Simulation summary

Q: What does r2SCAN+rVV10 give for AgTa2Se2S4 (space group C2/m)?
A: The magnetic moment is 0.0 μB/atom.

Q: What does r2SCAN give for La2CuSi2 (space group C2/m)?
A: The magnetic moment is 0.0 μB/atom.

Task: estimate the r2SCAN+rVV10 result for Hg2TcBr8 (space group C2/m).
Answer: magnetic moment 0.0 μB/atom

Q: What does r2SCAN give for CrFeRuGa (space group Imm2)?
A: The magnetic moment is 0.1 μB/atom.

Q: What does r2SCAN+rVV10 give for Ba4PN (space group P2/m)?
A: The magnetic moment is 0.0 μB/atom.

Task: estimate the r2SCAN+rVV10 result for Sr2As (space group I4/mmm).
Answer: magnetic moment 0.0 μB/atom

Task: estimate the PBE0 result for body-centered cubic tantalum metal.
Answer: magnetic moment 0.0 μB/atom

Task: estimate the r2SCAN result for K6CuF12 (space group R-3).
Answer: magnetic moment 0.3 μB/atom

Task: estimate the r2SCAN+U result for Cs4Ni3O6 (space group P-1).
Answer: magnetic moment 0.2 μB/atom

Task: estimate the r2SCAN+rVV10 result for K5OBr2 (space group P21/m).
Answer: magnetic moment 0.0 μB/atom

Task: estimate the HSE06 result for Ti4O7 (space group P-1).
Answer: magnetic moment 0.1 μB/atom

Q: What does r2SCAN give for Na4Pu3TiS8 (space group C2/m)?
A: The magnetic moment is 1.0 μB/atom.

Q: What does r2SCAN+rVV10 give for La4AsS2 (space group Cmcm)?
A: The magnetic moment is 0.0 μB/atom.

Task: estimate the r2SCAN result for YScIrO6 (space group P-31c).
Answer: magnetic moment 0.0 μB/atom

Task: estimate the r2SCAN result for La4PdN2 (space group Cmcm).
Answer: magnetic moment 0.0 μB/atom

Q: What does r2SCAN+rVV10 give for Cs5Re2N6 (space group C2/c)?
A: The magnetic moment is 0.0 μB/atom.

Q: What does r2SCAN give for Rb2TlNp2O7 (space group C2)?
A: The magnetic moment is 0.0 μB/atom.

Q: What does r2SCAN give for Li2UNpN4 (space group I-4m2)?
A: The magnetic moment is 0.4 μB/atom.

Task: estimate the r2SCAN+U result for BaAlCr2O8 (space group P1).
Answer: magnetic moment 0.1 μB/atom

Q: What does r2SCAN give for Rb2KNp2O7 (space group P21)?
A: The magnetic moment is 0.0 μB/atom.

Q: What does vdW-DF-cx give for Cd2Re2O7 (space group Fd-3m)?
A: The magnetic moment is 0.0 μB/atom.

Task: estimate the r2SCAN+rVV10 result for TlPuBr6 (space group R-3).
Answer: magnetic moment 0.0 μB/atom

Q: What does r2SCAN+U+rVV10 give for MoS2Cl3 (space group P21/c)?
A: The magnetic moment is 0.0 μB/atom.

Q: What does r2SCAN give for Ba3ReN4 (space group Pmn21)?
A: The magnetic moment is 0.0 μB/atom.

In experiments on Tm (P63/mmc), the saturation moment per atom is 7.14 μB (low-temperature saturation magnetization).
Task: estimate the r2SCAN+D3 result for hcp Tm (space group P63/mmc) (remark: 4f moments left out).
Answer: magnetic moment 0.6 μB/atom

Q: What does r2SCAN+rVV10 give for Tl2NpS2Cl2 (space group C2/m)?
A: The magnetic moment is 0.0 μB/atom.

Task: estimate the r2SCAN result for Ba3Zn (space group P4/mmm).
Answer: magnetic moment 0.0 μB/atom

Task: estimate the r2SCAN+rVV10 result for LiPb2CeSe4 (space group P2/m).
Answer: magnetic moment 0.0 μB/atom

Q: What does r2SCAN0 give for rock salt niobium(IV) carbide (space group Fm-3m)?
A: The magnetic moment is 0.0 μB/atom.

Task: estimate the r2SCAN result for Cs4Rb2AuO (space group Cm).
Answer: magnetic moment 0.0 μB/atom

Task: estimate the r2SCAN result for CsTeF6 (space group R-3m).
Answer: magnetic moment 0.0 μB/atom

Q: What does r2SCAN give for Ca3Ge2 (space group P4/mbm)?
A: The magnetic moment is 0.0 μB/atom.